DFT results

When ordered Ta₀.₅Nb₀.₅N (space group Imm2) (biaxial ε∥ = -2%, (100) plane) is calculated with DFT-PBEsol, the near-Fermi-level density of states (DOS, window half-width ≈ 0.2 eV) is 0.076 states/eV per atom, the strain energy is 21.46 meV atom⁻¹ and the avg. in-plane stress (+ = tension) is -16.36 GPa.
When CdInAlO₄ (space group R3m) (uniaxial [112̄0] strain of +2%) is calculated with SevenNet-0+D3(BJ) (machine-learned potential), the strain energy is 1.676 meV atom⁻¹ and the longitudinal stress in uniaxial tension (+) or compression (−) is 2.133 GPa.
We ran MACE-MPA-0 (machine-learned potential) on PbSi₂Ge₃ (space group P3m1) and found that its volume per atom is 24.7 A^3/atom.
We ran DFT-PBEsol on Cd₃ZnPbSeTe₄ (space group C222) (remark: doubtful: it includes the strain energy of another functional's geometry) and found that its enthalpy of formation is -0.31 eV atom⁻¹.
When 2H-Si₀.₅Ge₀.₅ is calculated with DFT-r2SCAN, the min. optical phonon freq. at Γ (imag. as negative) is 79.43 cm^-1.
When Sn2ZrHfO6 (space group R3m) is calculated with DFT-PBEsol, the elastic stiffness c13 is 77.24 GPa, the elastic stiffness c33 is 143.6 GPa and the elastic stiffness c44 is 43.13 GPa.
When CaMg2Sb2 (space group P-3m1) (+1.5% biaxial strain in the (0001) plane) is calculated with DFT-PBEsol, the strain energy is 3.608 meV atom⁻¹ and the avg. in-plane stress (+ = tension) is 1.371 GPa.
We ran MACE-MPA-0 (machine-learned potential) on cubic perovskite KPbBr₃ (space group Pm3̄m) and found that its compression modulus is 20 GPa.
When B2 NiMn (space group Pm-3m) (at 16 GPa) is calculated with DFT-r2SCAN, the total magnetic moment per atom is 2.31 μ_B/atom.
When Gd₂CuO₄ (space group I4/mmm) is calculated with DFT-PBE, the a-axis length is 3.912 Å, the unit-cell parameter c is 11.97 Å, the density is 8.012 g cm⁻³, the nearest-neighbor distance averaged over all atoms is 2.146 Å, the shortest Cu–X distance (X in the first shell) is 1.956 Å and the distance from Cu to its farthest first-shell neighbor is 1.956 Å. In the lab, it shows a = 3.89, c = 11.8 Å (diffraction).
We ran Stillinger-Weber (force field) on a freestanding sheet of ordered WSe₁.₅S₀.₅ (-2% in-plane biaxial strain) and found that its min. optical phonon freq. at Γ (imag. as negative) is 120.6 cm^-1.
When ordered Sn₀.₅Ge₀.₂₅Si₀.₂₅O₂ (space group I4̄) (biaxial ε∥ = +1.5%, (100) plane) is calculated with PBEsol+D3, the electron band mass is 0.19 m_0.
We ran DFT-PBE on rock-salt GaTe (pressurized to 4 GPa) and found that its near-Fermi-level density of states (DOS, window half-width ≈ 0.2 eV) is 0.355 states/eV per atom.
When Tl₃BiSe₃ (space group R3m) is calculated with SevenNet-l3i5 (machine-learned potential), the min. optical phonon freq. at Γ (imag. as negative) is 24.89 cm^-1.
When Rb₂TeO₃ (space group C2/m) (biaxial ε∥ = -1%, (010) plane) is calculated with PET-OMAD-S (machine-learned potential), the volume per atom is 23.1 A^3/atom. When unstrained Rb2TeO3 (C2/m) is measured, the volume is 22.73 Å³/atom (diffraction).
We ran vdW-DF-cx on δ1-MoN (biaxial ε∥ = +2.4%, (0001) plane) and found that its near-Fermi-level density of states (DOS, window half-width ≈ 0.2 eV) is 0.563 states/eV per atom, its mean Fermi velocity ⟨vF⟩ is 5.994 10⁵ m/s, its strain energy is 22.61 meV atom⁻¹ and its avg. in-plane stress (+ = tension) is 15.11 GPa.
We ran DFT-HSE06 on Pb4SSe3 (space group Pmm2) and found that its calculated band gap Eg is 0.78 eV.
We ran DFT-r2SCAN on Li₂Mn₂Si₂O₇ (space group Ama2) and found that its total magnetic moment per atom is 0.00 μ_B/atom.
We ran DFT-PBEsol on WTi₂SnS₈ (space group C2/m) and found that its near-Fermi-level density of states (DOS, window half-width ≈ 0.4 eV) is 0.386 states/eV per atom.
We ran DFT-PBE on zinc-blende GaAs (space group F-43m) and found that its volume per atom is 24.0 A^3/atom. In experiments on GaAs (F-43m), the volume is 22.59 Å³/atom (diffraction).
We ran DFT-PBEsol on ordered Fe₂Al₀.₅Ga₀.₅O₄ (space group F4̄3m) and found that its calculated band gap Eg is 0.00 eV.
We ran rSCAN on HfV₄S₅Se₅ (space group P3m1) (pressurized to 1 GPa) and found that its near-Fermi-level density of states (DOS, window half-width ≈ 0.4 eV) is 0.476 states/eV per atom, its DOS spin polarization near EF is 68.18 % and its largest single-site spin moment (m_max) is 1.263 Bohr magnetons.
We ran DFT-PBEsol on cuprite (Cu₂O) (uniaxial [111] strain of -3%) and found that its strain energy is 0.617 meV atom⁻¹ and its longitudinal stress in uniaxial tension (+) or compression (−) is -0.526 GPa.
We ran DFT-PBEsol on HfSiC₂ (space group P6₃mc) ((0001) plane strained biaxially by +1.6%, remaining dimensions unchanged) and found that its min. optical phonon freq. at Γ (imag. as negative) is 52.82 cm^-1.
When Li₂PdS₂ (space group Immm) is calculated with r²SCAN0, the calculated band gap Eg is 2.70 eV.
When HfSnS₄ (space group P4̄m2) (pressurized to 6 GPa) is calculated with DFT-PBEsol, the a-axis length is 4.255 Å, the unit-cell parameter c is 6.464 Å, the density is 6.037 g cm⁻³, the nearest-neighbor distance averaged over all atoms is 2.467 Å, the shortest Hf–X distance (X in the first shell) is 2.433 Å and the distance from Hf to its farthest first-shell neighbor is 2.433 Å.
We ran PET-OMat-S (machine-learned potential) on MgIn (space group P4/mmm) (+2% biaxial strain in the (110) plane, other dimensions held) (remark: doubtful: it relaxed to a cell whose proportions differ from the given one's by over 8%) and found that its min. optical phonon freq. at Γ (imag. as negative) is 121.9 cm^-1.
When KBi₂ (space group Fd3̄m) (biaxial ε∥ = +3.6%, (001) plane) is calculated with DFT-PBEsol, the calculated band gap Eg is 0.00 eV. In the lab, unstrained KBi2 (Fd-3m) shows a band gap of 0 eV (a metal, no gap).
When In₂AlN₃ (space group P3̄m1) (pressurized to 8 GPa) is calculated with r²SCAN+rVV10, the electron band mass is 0.18 m_0.
When BiAsSeTe2 (space group R3m) is calculated with PET-OMat-S+D3(BJ) (machine-learned potential), the elastic stiffness c44 is 24.58 GPa.
When LuAgSeTe (space group R3m) is calculated with PET-OMat-S+D3(BJ) (machine-learned potential), the Hill shear modulus is 17.45 GPa, the Hill Young's modulus EH is 47.67 GPa, the elastic stiffness c11 is 99.16 GPa, the elastic stiffness c12 is 41.12 GPa, the elastic stiffness c13 is 46.42 GPa and the elastic stiffness c33 is 72.36 GPa.
We ran DFT-PBE on TiPtSiGe (space group Pmn2₁) (uniaxial [100] strain of +2%) and found that its strain energy is 2.144 meV atom⁻¹ and its longitudinal stress in uniaxial tension (+) or compression (−) is 2.212 GPa.